Calculated properties

monoclinic Co₃Se₄O₁₀Cl₂ [C2/m], iron substitutional on cobalt (Fe_Co) (site 2 of 2), site fraction 1/6
functional: r²SCAN
unit cell dimension a: 7.244 Å
unit-cell parameter b: 13.98 Å
unit cell dimension c: 5.857 Å
mean dopant–neighbour distance over the 4 closest atoms: 2.083 Å
change in average atomic volume: 0.149 %

LaCoGe3 [I4mm], (100) surface, 4.3 Å film
functional: r²SCAN
mean NN distance: 2.511 Å
slab thickness d between the centres of the outermost atoms: 2.659 Å
separation of the closest pair of atoms: 2.333 Å

monoclinic CrO₂F₂ [P2₁/c], vanadium substitutional on chromium, site fraction 1/8
functional: optB88-vdW
total magnetization of the cell: 1 μB
maximum local spin moment: 0.623 μB

tetragonal Ga₂Se₂Te [I4₁md], sulfur substitutional on selenium (S_Se), site fraction 1/12
functional: MS0
remark: doubtful: it includes the strain energy of another functional's geometry
substitution energy E_sub: -0.2 eV

tetragonal Fe₂CoAl₄ [I4/mmm], neutral missing cobalt atom (v_Co), 28-atom supercell, referenced to the pure elements
functional: N12
remark: doubtful: it includes the strain energy of another functional's geometry
defect formation enthalpy ΔH_f: 1.7 eV

rhombohedral GeSi₆C [R3m], (11-20) slab, 7.4 Å thick layer
functional: MS-PBEl
work function: 5.0 eV

CdI2 [R-3m], sheet, 3 layers
functional: HISS
m_e*: 0.45 m0

orthorhombic PtNi₅Al₆ [Cmmm], (010) slab, 6.2 Å thick layer
functional: HSE06
remark: doubtful: it includes the strain energy of another functional's geometry
specific surface energy: 1.7 J/m²

rhombohedral Zr₅P₂S₄ [R-3m], neutral missing zirconium atom (v_Zr) (site 2 of 3), 33-atom supercell, referenced to the pure elements
functional: LDA
remark: doubtful: it includes the strain energy of another functional's geometry
defect formation enthalpy ΔH_f: 2.8 eV

trigonal CoNi₃Cu₂ [P3m1], (11-20) slab, 4.9 Å thick layer
functional: HISS
work function: 4.3 eV

orthorhombic YPd₂Si [Pnma], (100) slab, 3.6 Å thick layer
functional: PBEsol
specific surface energy: 1.7 J/m²

rhombohedral Ca₂Pt₃Cu [R-3m]
functional: HSE06
calculated band gap E_g: 0.0 eV

monoclinic WTi₃Mo₂C₆ [C2/m], (110) slab, 8.6 Å thick layer
functional: vdW-DF2
work function: 4.4 eV

tetragonal Co₄Pt₅Cu [P4/mmm], (101) slab, 10.6 Å thick layer
functional: r²SCAN
density of states within about 0.2 eV of the Fermi energy: 0.681 states/eV per atom
electron spin polarization in an energy window around E_F: -46.78 %
maximum local spin moment: 2.241 μB

cubic V₂MoCr [Fm-3m], manganese substitutional on molybdenum (Mn_Mo), site fraction 1/8
functional: BLYP
remark: doubtful: it includes the strain energy of another functional's geometry
substitution energy E_sub: -0.3 eV

tetragonal MgAu₆ [P4/mmm], silver substitutional on gold (Ag_Au) (8-fold site), site fraction 1/24
functional: SCAN+rVV10
density of states within about 0.4 eV of the Fermi energy: 0.267 states/eV per atom

MgAg₂Cu, slab model of the (110) surface, thickness ≈ 11 Å, Au substituted for the outermost Ag
functional: LDA
density of states within about 0.2 eV of the Fermi energy: 0.299 states/eV per atom

tetragonal Li₂PtF₆ [P4₂/mnm]
functional: PBEsol
ΔH_f: -2.1 eV atom⁻¹

marcasite-type RuN₂, (001) slab, 4.0 Å thick layer
functional: optPBE-vdW
density of states within about 0.2 eV of the Fermi energy: 0.588 states/eV per atom

tetragonal Ca₂RhN₂ [I4/mmm], (001) slab, 6.1 Å thick layer
functional: optB88-vdW
specific surface energy: 1.0 J/m²

Hf2CuGe [P21/m], (010) surface, 7.5 Å film
functional: HSE06
density of states within about 0.2 eV of the Fermi energy: 0.437 states/eV per atom

monoclinic Hf₄Ti₂PdSb [Pm]
functional: HISS
calculated band gap E_g: 0.0 eV

La₃Ta₂N₆, slab model of the (101) surface, thickness ≈ 12 Å, V substituted for the outermost Ta
functional: PBEsol
mean NN distance: 2.093 Å
distance between the outermost atomic planes: 10.93 Å
distance from a substituted site to the nearest host atom in the film: 1.741 Å

monoclinic MnAlB [C2/m], (010) slab, 7.3 Å thick layer
functional: LDA
density of states within about 0.2 eV of the Fermi energy: 0.574 states/eV per atom
electron spin polarization in an energy window around E_F: -34.99 %
maximum local spin moment: 2.748 μB

tetragonal CsAgC₂ [P4₂/mmc], neutral hydrogen interstitial (Hᵢ), 32 atoms per supercell
functional: r²SCAN
total magnetization of the cell: 1 μB
maximum local spin moment: 0.222 μB

A15 Nb₃Ga
functional: WC
calculated band gap E_g: 0.0 eV
experiment: band gap 0 eV (a metal, no gap)

tetragonal Ca₂Sn₂AsP [P4mm]
functional: r²SCAN
density of states within about 0.2 eV of the Fermi energy: 0.227 states/eV per atom

orthorhombic CaCuBi [Pnma], (010) slab, 9.2 Å thick layer
functional: HSE06
calculated minimum direct band gap: 0.277 eV

h-TiAl₂, tin substitutional on aluminum (Sn_Al) (site 1 of 3), site fraction 1/24
functional: HSE06
remark: doubtful: it includes the strain energy of another functional's geometry
substitution energy E_sub: 0.9 eV

tetragonal Ba₂FeTaO₆ [P4/mmm], neutral iron antisite on the barium site (Fe_Ba), 30 atoms per supercell
functional: r²SCAN
remark: not the ground state
density of states within about 0.4 eV of the Fermi energy: 0.166 states/eV per atom
electron spin polarization in an energy window around E_F: -76.58 %
total magnetization of the cell: 18.81 μB
maximum local spin moment: 4.021 μB

eta-carbide-type Ti₄Cu₂O
functional: PBEsol
density of states within about 0.4 eV of the Fermi energy: 0.896 states/eV per atom
electron spin polarization in an energy window around E_F: -2.87 %
maximum local spin moment: 0.080 μB

monoclinic TiVO₄ [P2₁/m], (010) slab, 5.5 Å thick layer
functional: PBEsol
net magnetization: 0.2 μB/atom